[CHGNet 0.3.0 (machine-learned potential)] BaHfAs2O8 in P-3m1: bulk modulus = 54 GPa
[DFT-r2SCAN] ZrTi2PdNi3P4 in Pm, +3% equibiaxial strain in (001), other strain components zero: mean distance to the nearest neighbour = 2.374 Å, shortest distance from Zr to its first shell of neighbours = 2.658 Å, longest distance from Zr to its first shell of neighbours = 2.973 Å
[revPBE0] Pb2SeS3 in Pma2: computed band gap = 1.10 eV
[DFT-r2SCAN] Ti3AlN2 MAX phase: elastic constant C33 = 352.7 GPa, elastic constant C44 = 142.3 GPa, Poisson's ratio (Hill average) = 0.214, longitudinal speed of sound in a polycrystal = 8.982 km/s, transverse speed of sound in a polycrystal = 5.417 km/s, elastic Debye temperature = 782.2 K
[DFT-HSE06] Mo3B4 in Immm, at the lattice parameters of Cr3B4: density of states within about 0.2 eV of the Fermi level = 0.257 states/eV per atom
[DFT-PBEsol] Pb2Mg2SSe3 in P4mm, 4.5 GPa: electron effective mass = 0.23 m_e
[DFT-PBEsol] TaSSe, sheet, +1% uniaxial strain along a shortest lattice vector: density of states within about 0.2 eV of the Fermi level = 0.807 states/eV per atom, energy relative to the unstrained cell = 0.818 meV/atom, uniaxial stress, positive in tension = 0.952 N/m
[rev-vdW-DF2] W4SeTe7 in Pm, uniaxially strained by +0.8% along [100] (remark: doubtful): hole mass (harmonic mean over directions) = 1.397 m_e
[PBEsol+DMFT] Mn2SnPb3 in Fmm2, +1.2% biaxial strain in the (001) plane: largest lasting moment of a d shell in the paramagnet = 3.240 μB, largest instantaneous moment of a d shell = 3.447 μB
[SevenNet-l3i5 (machine-learned potential)] Cd4ZnSe3STe in C2, C2 ordering, 50% unlike pairs: volume = 28.9 Å³/atom
[SevenNet-0 (machine-learned potential)] Pb4Hf3RuO12 in P4/mmm: formation energy = -2.16 eV/atom
[MS-B86bl] Ca3TaTi2O9 in P-3m1: density of states within about 0.4 eV of the Fermi level = 0.192 states/eV per atom
[DFT-r2SCAN] HfFe5 in F-43m: volume = 13.3 Å³/atom
[HSE06+D3] body-centered cubic SF6: computed smallest direct gap = 9.321 eV
[DFT-HSE06] Ti3S4Te2 in P-3m1: computed band gap = 0.00 eV
[HSE03] Hf3Cr2In3 in Immm (remark: not the ground state): computed band gap = 0.00 eV
[HSE06+D3] C18H10Cl2O2S2 in P-1, 1 GPa: computed band gap = 2.00 eV [measured: C18H10Cl2O2S2 (P-1) at ambient pressure: optical gap = 2.08 eV (295 K, optical spectroscopy)]
[DFT (LDA)] trigonal Se in P3121 (remark: doubtful: it relaxed to a cell whose proportions differ from the given one's by over 8%): computed band gap = 0.21 eV [measured: band gap = 1.74 eV (hexagonal, 300 K, direct)]
[DFT-r2SCAN] Cu4Cd2HfSnS8 in Amm2, -0.8% uniaxial strain along [100]: volume = 21.1 Å³/atom
[DFT-HSE06] InAlPSb in P21/m, +2% biaxial strain in the (001) plane (remark: doubtful): energy relative to the unstrained cell = 4.727 meV/atom
[SevenNet-l3i5 (machine-learned potential)] La3Si2C2 in I4/mmm: elastic constant C44 = 32.68 GPa, Poisson's ratio (Hill average) = 0.290, longitudinal speed of sound in a polycrystal = 4.549 km/s, transverse speed of sound in a polycrystal = 2.474 km/s, elastic Debye temperature = 296.8 K
[DFT-PBEsol] HfZr2Ti2O10 in R3m: volume = 10.1 Å³/atom
[PET-MAD-S 1.6 (machine-learned potential)] AgCdAlTe3 in Cm, (001) plane strained biaxially by +1.6%: energy relative to the unstrained cell = 2.743 meV/atom, mean in-plane stress, positive in tension = 0.831 GPa
[PET-OMat-S (machine-learned potential)] Pu2O3 in P-3m1: volume = 14.6 Å³/atom [measured: volume = 15.10 Å³/atom (diffraction)]